{"formula": "cubic CsO4Cl(001) surface", "case": "t_film = 16.2 Å", "xc": "LDA", "electron affinity χ [eV]": 1.91}
{"formula": "In5GaAs6", "sg": "Cm", "case": "(010) surface, 13.0 Å film", "xc": "PBE", "electron affinity χ [eV]": 4.33}
{"formula": "WMo2S6", "sg": "Cm", "case": "2D sheet, 1-layer-thick film", "xc": "PBE+D3(BJ)", "electron affinity χ [eV]": 4.01}
{"formula": "MgPbO3", "sg": "R3c", "case": "(11-20) surface, 10.8 Å film", "xc": "HSE06", "electron affinity χ [eV]": 5.93}
{"formula": "ZrSnS4", "sg": "P2/m", "case": "2D sheet, 1-layer-thick film", "xc": "r2SCAN", "electron affinity χ [eV]": 6.26}
{"formula": "ordered In0.5Ga0.5P0.5As0.5(010) surface", "sg": "Cm", "case": "t_film = 6.1 Å", "xc": "PBE", "electron affinity χ [eV]": 4.61}
{"formula": "beta-Si3N4", "sg": "P63/m", "case": "(0001) surface, 7.3 Å film", "xc": "PBE+D3(BJ)", "electron affinity χ [eV]": 3.85, "measured": "Si3N4 (amorphous): electron affinity 2 eV"}
{"formula": "MgGeO3(100) surface", "sg": "C2/m", "case": "t_film = 11.6 Å", "xc": "HSE06@PBE", "electron affinity χ [eV]": 4.81}
{"formula": "chalcopyrite CdSiAs2(110) surface", "sg": "I-42d", "case": "t_film = 4.2 Å", "xc": "PBEsol", "electron affinity χ [eV]": 4.40, "measured": "CdSiAs2 (chalcopyrite, I-42d): electron affinity 3.85 eV"}
{"formula": "Li2SiO3", "sg": "Cmc21", "case": "(110) surface, 4.6 Å film", "xc": "HSE06@PBE", "electron affinity χ [eV]": 2.02}
{"formula": "ordered Sn0.5Ge0.5O2(010) surface", "sg": "P21/c", "case": "t_film = 4.6 Å", "xc": "HSE03", "electron affinity χ [eV]": 5.90}
{"formula": "SnO", "sg": "Pmn21", "case": "sheet, 3 layers", "xc": "HSE06@PBE", "electron affinity χ [eV]": 3.03, "measured": "SnO (P4/nmm): electron affinity 3.8 eV (printed film about 4 nm thick, UPS)"}
{"formula": "antifluorite K2PtCl6", "sg": "Fm-3m", "case": "(110) surface, 6.9 Å film", "xc": "PBEsol", "electron affinity χ [eV]": 4.86}
{"formula": "ordered MoSeTe0.25S0.75", "case": "2D sheet", "xc": "HSE06", "remark": "doubtful", "electron affinity χ [eV]": 5.46}
{"formula": "In3GaSe3S", "sg": "Cm", "case": "sheet, 1 layer", "xc": "HSE06@PBE", "electron affinity χ [eV]": 4.18}
{"formula": "zinc-blende GaN(110) surface", "sg": "F-43m", "case": "t_film = 9.7 Å", "xc": "LDA", "electron affinity χ [eV]": 4.47, "measured": "GaN (P63mc): electron affinity 4 eV"}
{"formula": "Hg2Mg3S4Se", "sg": "R3m", "case": "(11-20) surface, 6.2 Å film", "xc": "PBEsol", "electron affinity χ [eV]": 3.94}
{"formula": "BN", "sg": "P-6m2", "case": "2D sheet, 3-layer stack", "xc": "HSE06@PBE", "electron affinity χ [eV]": 0.84, "measured": "BN (cubic, F-43m): electron affinity -0.3 eV"}
{"formula": "alpha-Sn", "sg": "Fd-3m", "case": "(110) surface, 9.4 Å film, hydrogen-capped", "xc": "r2SCAN", "electron affinity χ [eV]": 4.14}
{"formula": "GeP", "sg": "C2/m", "case": "2D sheet, 1-layer-thick film", "xc": "HSE06@PBE", "electron affinity χ [eV]": 3.61}
{"formula": "ZnPbO2", "case": "2D sheet", "xc": "HSEsol", "remark": "doubtful", "electron affinity χ [eV]": 1.89}
{"formula": "AlVC2(10-10) surface", "sg": "P63mc", "case": "t_film = 14.3 Å", "xc": "PBEsol", "electron affinity χ [eV]": 5.15}
{"formula": "Mg3P2(11-20) surface", "sg": "P-3m1", "case": "t_film = 10.3 Å", "xc": "PBE0@PBE", "electron affinity χ [eV]": 2.98}
{"formula": "YScN2(110) surface", "sg": "P4/mmm", "case": "t_film = 7.0 Å", "xc": "PW91", "electron affinity χ [eV]": 3.01}
{"formula": "beta-InSe", "case": "2D sheet, 1-layer-thick film", "xc": "PBE+D3(BJ)", "electron affinity χ [eV]": 4.36, "measured": "InSe (layered, R3m): electron affinity 4.45 eV (few layers)"}
{"formula": "ZrPtGe(110) surface", "sg": "F-43m", "case": "t_film = 8.7 Å", "xc": "WC", "electron affinity χ [eV]": 3.60}
{"formula": "ordered In0.5Ga0.5Bi(11-20) surface", "sg": "P3m1", "case": "t_film = 4.7 Å", "xc": "PBE", "electron affinity χ [eV]": 3.50}
{"formula": "ZrTi2SnS8", "sg": "P2", "case": "sheet, 2 layers", "xc": "r2SCAN", "remark": "doubtful: the cells may differ in a second way, such as a distortion that only some of them made, so their differences needn't come from the stated change", "electron affinity χ [eV]": 6.02}
{"formula": "RbBSe3(001) surface", "sg": "P21/c", "case": "t_film = 8.9 Å", "xc": "r2SCAN", "electron affinity χ [eV]": 2.84}
{"formula": "chalcostibite-type CuSbSe2(010) surface", "case": "t_film = 8.1 Å", "xc": "PBE", "electron affinity χ [eV]": 4.51, "measured": "CuSbSe2 (Pnma): electron affinity 3.84 eV (hydrazine solution-processed film, from valence band edge plus gap)"}
{"formula": "LiInTe2(11-20) surface", "sg": "P3m1", "case": "t_film = 4.5 Å", "xc": "PBE+D3(BJ)", "electron affinity χ [eV]": 3.64}
{"formula": "HfZrO4", "sg": "I41/a", "case": "(110) surface, 7.1 Å film", "xc": "PBE", "electron affinity χ [eV]": 2.22}